DFT results

Q: What does r2SCAN+rVV10 give for PtTa2Te6 (C2/m)?
A: The volume is 27 Å³ per atom.

Q: What does DFT (LDA) give for triclinic zinc metatitanate (ZnTiO<sub>3</sub>) (P-1)?
A: The volume is 14 Å³ per atom.

Q: What does DFT-PBEsol give for orthorhombic Ir<sub>2</sub>W<sub>3</sub>NbTa<sub>4</sub> (Amm2) (remark: doubtful: it relaxed to a cell whose proportions differ from the given one's by over 8%)?
A: The volume is 16 Å³ per atom.

Task: estimate the EAM (force field) result for tetragonal Cu<sub>2</sub>MoTi<sub>3</sub> (P4/mmm) (remark: doubtful: it relaxed to a cell whose proportions differ from the given one's by over 8%).
Answer: volume 15 Å³ per atom

Q: What does DFT-r2SCAN give for orthorhombic Bi<sub>2</sub>Co<sub>2</sub>TaSc (Pmn2<sub>1</sub>)?
A: The volume is 19 Å³ per atom.

Task: estimate the DFT-PBEsol result for hexagonal Mo<sub>3</sub>BaTe<sub>3</sub> (P6<sub>3</sub>/m).
Answer: volume 25 Å³ per atom

Task: estimate the TM result for rhombohedral Ni<sub>7</sub>Ca<sub>3</sub>SiGe (R3m).
Answer: volume 15 Å³ per atom

Task: estimate the PBE0 result for Be2CuGaSe4 (I-42m).
Answer: volume 19 Å³ per atom

Task: estimate the DFT-r2SCAN result for orthorhombic Cr<sub>4</sub>N (Fdd2).
Answer: volume 10 Å³ per atom

Task: estimate the PET-MAD-S 1.6 (machine-learned potential) result for Ga2NP (P1).
Answer: volume 15 Å³ per atom

Task: estimate the OFR2 result for tetragonal Cu<sub>2</sub>MgI<sub>4</sub> (I-42m).
Answer: volume 31 Å³ per atom

Task: estimate the PET-OMat-S (machine-learned potential) result for δ-Ni2Al3 (P-3m1).
Answer: volume 14 Å³ per atom

Q: What does DFT-PBEsol give for rutile germanium oxide (P4<sub>2</sub>/mnm)?
A: The volume is 9 Å³ per atom.
Experimentally, it has a volume of 9.23 Å³/atom (diffraction).

Q: What does DFT-r2SCAN give for monoclinic GaAl<sub>4</sub>P<sub>3</sub>As<sub>2</sub> (Cm)?
A: The volume is 21 Å³ per atom.

Q: What does DFT-HSE06 give for triclinic InNaAs (P-1)?
A: The volume is 27 Å³ per atom.

Q: What does DFT-HSE06 give for tetragonal Pd<sub>4</sub>Zr<sub>3</sub>P<sub>2</sub>As<sub>2</sub> (I-42m)?
A: The volume is 19 Å³ per atom.